DFT results

Ca2YBiO6 (P21/c); DFT-r2SCAN; formation energy -2.67 eV/atom
MnN (R3m); DFT-HSE06; formation energy -0.08 eV/atom
orthorhombic TaThN3 (Pnma, orthorhombic); r2SCAN+rVV10; formation energy -1.78 eV/atom
Zr2WSi2 (P4/mbm); DFT-r2SCAN; formation energy -0.77 eV/atom
orthorhombic Nd3IO7 (Cmc21, orthorhombic), treated as non-magnetic; DFT-r2SCAN; formation energy -2.64 eV/atom
cubic N8H32SiTe3Br24 (Pm-3m, cubic); HSE06+D3; formation energy -0.57 eV/atom
cubic HfZnF6 (Fm-3m, cubic); PBE0; formation energy -3.43 eV/atom
tetragonal silver indium telluride (AgInTe2) (I-42d, tetragonal); r2SCAN+rVV10; formation energy -0.33 eV/atom [experiment: formation enthalpy -115.1 kJ/mol (powder, 298 K, solid-state EMF at 420-489 K)]
hexagonal calcium zinc oxysulfide (CaZnOS) (P63mc, hexagonal); DFT-r2SCAN; formation energy -2.10 eV/atom
Ba2MnTeO6 (Fm-3m); DFT-HSE06; formation energy -2.17 eV/atom
hexagonal Al72PdLa23 (P-6m2, hexagonal); DFT-r2SCAN; formation energy -0.44 eV/atom
orthorhombic Cu4TeS3 (Pmn21, orthorhombic); r2SCAN+rVV10; formation energy -0.20 eV/atom
cubic CrPb15Te16 (Im-3m, cubic); HSEsol; formation energy -0.42 eV/atom
tetragonal Ga7BiAg16B8S32 (I-4, tetragonal); r2SCANh; formation energy -0.47 eV/atom
Sr2NiWO6 (I4/m); r2SCAN+U; formation energy -2.63 eV/atom
La16IrSi11 (P-4); DFT-r2SCAN; formation energy -0.75 eV/atom